Calculated properties

Sn5S6Te4 in P3m1 (+0.8% biaxial strain in the (0001) plane) was studied in rev-vdW-DF2, where its atomic volume equals 26.4 Å³/atom.
Ni2AgCuAl6 in P3m1 was studied in TASK, where its DOS within ~0.2 eV of EF equals 0.167 states/eV per atom.
Within rVV10, C23H11F5Te2S2 in P-1 is found to have a ΔEf of -0.18 eV per atom.
Within CAM-B3LYP, Mg2CdHg2Te5 in F222 is found to have a calculated bandgap of 3.83 eV.
Within r2SCAN, Ti3WRu3Co in P4mm is found to have a bulk modulus K of 234 GPa.
LiH3N3C3Se3Cl in R3m (at 4 GPa) was studied in HSE06+D3, where its atomic volume equals 15.4 Å³/atom.
Si in C2/m (+1.2% biaxial strain in the (010) plane) was studied in PBEsol (remark: doubtful: the k-points may have missed a band edge, or a crossing of bands), where its conduction-band effective mass equals 0.30 m0. When unstrained Si (Fd-3m) is measured, the electron mass is 0.26 mₑ (a conductivity mass).
Within r2SCAN, Nb4C3P in R-3m is found to have a bulk modulus K of 260 GPa.
Within PBEsol, In2BiO5 in C2/c is found to have a ΔEf of -1.38 eV per atom.
ZnSnP14 in Pnma (+1.5% uniaxial strain along [010]) was studied in r2SCAN, where its E_strained − E_unstrained equals 2.461 meV atom⁻¹ and its uniaxial stress (tension positive) equals 2.483 GPa.
Sc4C3 in I-43d (-0.8% biaxial strain in the (110) plane) was studied in HSE06, where its calculated minimum direct energy gap equals 0.981 eV, its E_strained − E_unstrained equals 1.395 meV atom⁻¹ and its average in-plane stress (tensile positive) equals -2.028 GPa.
Within r2SCAN, MgHg2Zn2Se5 in R3m (on the lattice of CdHg2Zn2Se5) is found to have a stiffness matrix element C33 of 94.03 GPa, a stiffness matrix element C44 of 15.98 GPa, a Hill-averaged Poisson ratio of 0.333, an aggregate compressional wave velocity VP of 3.545 km/s, a shear sound speed (polycrystalline) of 1.776 km/s and a Debye temperature from elastic constants of 198.7 K.
Within r2SCAN, Sr2FeAsO6 in I4/m (spins ferromagnetic) is found to have a conduction-band effective mass of 0.59 m0.
Y4SnTe4 in C2/m was studied in MACE-MPA-0 (machine-learned potential), where its lowest zone-center optical phonon frequency (negative if imaginary) equals 52.55 cm^-1.
Within PBEsol, LiAgMoO4 in I-4 is found to have a calculated bandgap of 2.72 eV.
Tm5Ni2Tl2 in Pbam was studied in PBE, where its atomic volume equals 23.4 Å³/atom.